Calculations on CuAgZnSiTe4 in #82 with PET-OMat-S (machine-learned potential) yield an incompressibility of 46 GPa.
With DFT (PBEsol), we obtain for AgGa2BiTe2 in #119 a G_Hill of 17.09 GPa, an aggregate Young's modulus Y (VRH) of 45.57 GPa, a C11 of 67.63 GPa, a C12 of 29.65 GPa, a C13 of 38.15 GPa and a C33 of 62.31 GPa.
With r2SCAN+SOC, we obtain for Na2TlPSe4 in #121 (at 4 GPa) an atomic volume of 24.7 Å³/atom.
Calculations on FeCoPt2 in P4/mmm with hybrid DFT (HSE06) yield a theoretical band gap E_g of 0.00 eV.
With hybrid DFT (HSE06), we obtain for NiSn in #194 (+1.5% uniaxial strain along [0001]) an atomic volume of 17.0 Å³/atom. Experiment gives unstrained NiSn (P63/mmc) a volume of 18.18 Å³/atom (diffraction).
With PET-OMat-S (machine-learned potential), we obtain for Ga3AlAsSb3 in #25 a lowest q = 0 optical phonon frequency ν_opt (minus sign if imaginary) of 51.64 cm⁻¹, a mean κ_lat (T = 300 K) of 17.85 W/mK and a directionally averaged lattice thermal conductivity at 300 K without isotope scattering of 18.09 W/mK.
Calculations on InGa2Al2Sb5 in #119 with PBEsol0 yield an atomic volume of 29.4 Å³/atom.
With DFT (PBEsol), we obtain for MgHgTe2 in #38 an incompressibility of 20 GPa.
Calculations on BaCuAlSi2 in I-4m2 with hybrid DFT (HSE06) yield a theoretical band gap E_g of 0.00 eV.
With PET-MAD-S 1.6 (machine-learned potential), we obtain for InGa3AsSb3 in #8 (at 3 GPa) (remark: without LO-TO splitting) a highest Γ-point phonon frequency of 187 cm⁻¹.
With HSE06+D3, we obtain for H5NF2 in #44 a theoretical band gap E_g of 8.83 eV.
Calculations on AgTlGeCl6 in #149 with hybrid DFT (HSE06) yield a theoretical lowest direct band-gap energy E_dir of 2.873 eV, a hole eff. mass (directional harmonic avg.) of 1.467 mₑ, a G_Hill of 4.40 GPa, an aggregate Young's modulus Y (VRH) of 12.04 GPa, a C11 of 28.07 GPa and a C12 of 19.38 GPa.